Computed values

formula & symmetry & case & theory & remark & result & observed \\
\hline
Al$_{3}$S$_{4}$ & Fd$\bar{3}$m & - & HSE06 hybrid DFT & - & density of states within about 0.4 eV of the Fermi level 0.214 states/eV per atom & - \\
KAlSiO$_{4}$ & I$\bar{4}$ & (001) in-plane biaxial strain of -1.5% & GGA-PBEsol & - & hole mass (harmonic mean over directions) 2.629 m_e; median energy of the optical transitions 12.42 eV; energy relative to the unstrained cell 2.342 meV/atom; mean in-plane stress, positive in tension -1.476 GPa & - \\
WTaMoCo5 & Cm & on the lattice of WTaMoRu5 & GGA-PBEsol & - & mean distance to the nearest neighbour 2.585 Å; mean distance from the Co site to its 12 nearest neighbours 2.725 Å & - \\
Fe$_{5}$PtPdNi & Imma & - & r2SCAN meta-GGA & doubtful: it includes the strain energy of another functional's geometry & formation energy -0.10 eV/atom & - \\
BeCu$_{2}$SiS$_{4}$ & Ama2 & - & r2SCAN meta-GGA & - & hole mass (harmonic mean over directions) 0.879 m_e; energy relative to the I-42m order -1.492 meV/atom & - \\
SnSe$_{2}$ & R$\bar{3}$m & uniaxially strained by +1% along [11$\bar{2}$0] & HSE03 & - & computed smallest direct gap 1.209 eV & unstrained SnSe2 (P-3m1): smallest direct gap 1.62 eV (optical measurement) \\
PbPtO4 & P2/m, no. 10 & - & MS-B86bl & - & density of states within about 0.2 eV of the Fermi level 0.058 states/eV per atom & - \\
ordered In$_{0.8}$Ga$_{0.2}$N & I4/m & uniaxially strained by -0.8% along [100] & GFN1-xTB (tight binding) & - & volume 13.6 Å³/atom & - \\